{"formula": "tetragonal Ba5Bi2OSe", "sg": "P4/mmm, #123", "xc": "DFT (PBEsol)", "volume per atom [Å³ per atom]": 37.1}
{"formula": "PdAg2Zn2", "sg": "R-3m", "xc": "PET-OMat-S (machine-learned potential)", "volume per atom [Å³ per atom]": 15.9}
{"formula": "HfZr2TiN4", "sg": "C2", "xc": "DFT (r2SCAN)", "volume per atom [Å³ per atom]": 11.4}
{"formula": "Ni3AuCu2Sn2", "sg": "Amm2", "case": "+1% uniaxial strain along [001]", "xc": "DFT (r2SCAN)", "volume per atom [Å³ per atom]": 14.2}
{"formula": "Mn3Si", "sg": "Pm-3n", "xc": "DFT (r2SCAN)", "remark": "doubtful: the run may have ended in a false, metastable or unconverged electronic or spin state", "volume per atom [Å³ per atom]": 11.3, "measured": "Mn3Si (Fm-3m): volume = 11.67 Å³/atom (diffraction)"}
{"formula": "Sn4C2TeSe", "sg": "P-6m2", "xc": "PET-MAD-S 1.6 (machine-learned potential)", "volume per atom [Å³ per atom]": 20.3}
{"formula": "C30H18", "sg": "C2/c", "case": "at 2 GPa", "xc": "r2SCAN+D3(BJ)", "volume per atom [Å³ per atom]": 9.0, "measured": "C30H18 (C2/c) at ambient pressure: volume = 10.65 Å³/atom (296 K, diffraction)"}
{"formula": "tetragonal Ba4SbTe2F", "sg": "I4/mmm, #139", "xc": "DFT (r2SCAN)", "volume per atom [Å³ per atom]": 40.9}
{"formula": "tetragonal Ti2Cu2WRu3", "sg": "P4mm, #99", "xc": "r2SCAN+SOC", "volume per atom [Å³ per atom]": 13.9}
{"formula": "orthorhombic Pb4SSe2Te", "sg": "F222, #22", "case": "+1.5% biaxial strain in the (110) plane", "xc": "hybrid DFT (HSE06)", "volume per atom [Å³ per atom]": 30.7}
{"formula": "tetragonal Mo10B4AsP", "sg": "I422, #97", "xc": "r2SCAN+D3(BJ)", "volume per atom [Å³ per atom]": 12.4}
{"formula": "orthorhombic Mn2Ir5Rh5", "sg": "Pmmm, #47", "xc": "MACE-MPA-0 (machine-learned potential)", "volume per atom [Å³ per atom]": 14.1}
{"formula": "monoclinic PtTa2Te6", "sg": "C2/m, #12", "xc": "r2SCAN+D3(BJ)", "volume per atom [Å³ per atom]": 26.5}
{"formula": "monoclinic Co2Pt2Ni3", "sg": "C2/m, #12", "case": "+1.6% uniaxial strain along [010]", "xc": "DFT (PBEsol)", "volume per atom [Å³ per atom]": 11.9}
{"formula": "orthorhombic Sc2Se3", "sg": "Fddd, #70", "case": "-1% biaxial strain in the (001) plane", "xc": "hybrid DFT (HSE06)", "volume per atom [Å³ per atom]": 23.9}
{"formula": "monoclinic C5H5ClIN", "sg": "P2_1/m, #11", "case": "-2.25% uniaxial strain along [001]", "xc": "r2SCAN+D3(BJ)", "volume per atom [Å³ per atom]": 13.9, "measured": "unstrained C5H5ClIN (P21/m): volume = 14.63 Å³/atom (295 K, diffraction)"}